Computed values

Calculations on LaFeO3 (space group Imma, orthorhombic) ((001) biaxial strain, ε = +1.6%) with vdW-DF2 yield a magnetization M of 0.78 μB/atom. In experiments on unstrained LaFeO3 (orthorhombic perovskite, Pnma), the saturation moment per atom is 0.0088 μB (single crystal, in a saturating field, weak ferromagnetic moment of canted antiferromagnet, bulk). Calculations on CoNiCu9Al (space group P3m1, trigonal) with MS0 yield a magnetization M of 0.15 μB/atom. With DFT (LDA), we obtain for CsUAuTe3 (space group Cmcm, orthorhombic) a magnetization M of 0.33 μB/atom. With DFT-PBEsol, we obtain for ordered CeSeBr0.5Cl0.5 (space group P-4m2, tetragonal) (ε_[001] = -1%, uniaxial) a magnetization M of 0.32 μB/atom. Calculations on CeSn (space group Pm-3m, cubic) with DFT-r2SCAN yield a magnetization M of 0.67 μB/atom. With DFT-r2SCAN, we obtain for Cs2NaFeF6 (space group Fm-3m) a magnetization M of 0.50 μB/atom. With TM, we obtain for W2CoAg4Cu (space group P4/mmm, tetragonal) (same cell size and shape as W2CoPt4Cu) a magnetization M of 0.61 μB/atom. With AM05, we obtain for MoMnNi2 (space group I4/mmm) a magnetization M of 0.48 μB/atom. Calculations on Ni2CoGaO6 (space group R3, rhombohedral) ((0001) biaxial strain, ε = +1%) with DFT-HSE06 yield a magnetization M of 0.20 μB/atom. With DFT-PBEsol, we obtain for La2NiZrO6 (space group R-3, rhombohedral) (remark: not the ground state) a magnetization M of 0.20 μB/atom. Calculations on ZnCdMnNbO6 (space group P1, triclinic) (opposite spins on successive (010) layers) with DFT-HSE06 yield a magnetization M of 0.00 μB/atom. Calculations on Hf4MnCu (space group P4/mmm, tetragonal) with DFT (LDA) yield a magnetization M of 0.04 μB/atom. With DFT-HSE06, we obtain for Fe3Co3Ni4 (space group P3m1, trigonal) a magnetization M of 1.70 μB/atom. In experiments on Fe3Co3Ni4 (alloy, Fm-3m), the saturation moment per atom is 1.459 μB (saturation magnetisation from 60-300 K extrapolated to 0 K). Calculations on Sm2ZnSi (space group P4/mmm, tetragonal) with DFT (LDA) yield a magnetization M of 2.91 μB/atom. Calculations on Eu3SnZnTe5 (space group R3m, rhombohedral) ((0001) biaxial strain, ε = -1.5%) with DFT-HSE06 yield a magnetization M of 2.10 μB/atom. With PBEsol+SOC, we obtain for URh2Si2 (space group I4/mmm, tetragonal) a magnetization M of 0.00 μB/atom. With DFT-r2SCAN, we obtain for CoPtBr6 (space group C2/m, monoclinic) (opposite spins on successive (010) layers) a magnetization M of 0.00 μB/atom. With r2SCAN+rVV10, we obtain for MnFe3Ga4 (space group P4/mmm, tetragonal) (same cell size and shape as MnFe3Al4) (remark: doubtful: the cells may be in different spin or electronic states, so their differences needn't come from the stated change) a magnetization M of 1.16 μB/atom. With DFT-PBEsol, we obtain for Sr3NiO4 (space group R-3c) (on the lattice of Ba3NiO4) a magnetization M of 0.25 μB/atom. Calculations on USiS (space group P4/nmm, tetragonal) ((001)-plane biaxial strain: +2.4%, cell clamped out of plane) with DFT (LDA) yield a magnetization M of 0.55 μB/atom. With DFT-HSE06, we obtain for Sc5Co4In (space group P4/mmm) (remark: doubtful) a magnetization M of 0.19 μB/atom. Calculations on CoCu3 (space group Cmcm) (spins up-up-down-down) with DFT-PBEsol yield a magnetization M of 0.00 μB/atom. Calculations on Sr4Hf3RuO12 (space group P4/mmm) (on the lattice of Ba4Hf3RuO12) with DFT-HSE06 yield a magnetization M of 0.11 μB/atom. With OFR2, we obtain for Pt2NiZn (space group I4/mmm, tetragonal) (opposite spins on successive (110) layers) a magnetization M of 0.00 μB/atom. Calculations on Ti2Ag2CoCuAl2 (space group P-4m2, tetragonal) with DFT-PBEsol yield a magnetization M of 0.05 μB/atom. Calculations on AlMnSb2O8 (space group Cmmm, orthorhombic) with DFT-r2SCAN yield a magnetization M of 0.33 μB/atom. Calculations on Fe5Ni3 (space group I4/mmm, tetragonal) with PBEsol+SOC yield a magnetization M of 1.94 μB/atom. Measurements on Fe0.625Ni0.375 (alloy) find a saturation moment per atom of 1.914 μB (2 K, mean moment, mainly fcc). Calculations on BaLaMnO4 (space group I4mm) with DFT-HSE06 yield a magnetization M of 0.57 μB/atom. Calculations on MnHg3Se4 (space group P-43m) (spins alternating (111) planes) with WC yield a magnetization M of 0.00 μB/atom. Calculations on Cr3Au (space group Pm-3n, cubic) (same cell size and shape as V3Au) with DFT-PBEsol yield a magnetization M of 0.00 μB/atom. With HISS, we obtain for ε-Pu (space group Im-3m) (remark: not the ground state) a magnetization M of 5.89 μB/atom. Calculations on NiPd2Fe (space group P4/mmm, tetragonal) ((001) biaxial strain, ε = -1%) with DFT (LDA) yield a magnetization M of 1.11 μB/atom.